First-principles data

Within r²SCAN, VSb2 [C2/m] is found to have a mean atomic volume of 21 Å³ per atom. Experiment gives VSb2 (I4/mcm) a volume of 20.18 Å³/atom (293 K, diffraction). Within r²SCAN, SrGaSn2 [C2/c] is found to have a mean atomic volume of 28 Å³ per atom. the Rh-Pd-Pt compound RhPd5Pt4 [C2/m] was studied in r²SCAN, where its mean atomic volume equals 15 Å³ per atom. La4Sb2PN2 [C2/m] was studied in r²SCAN+rVV10, where its mean atomic volume equals 29 Å³ per atom.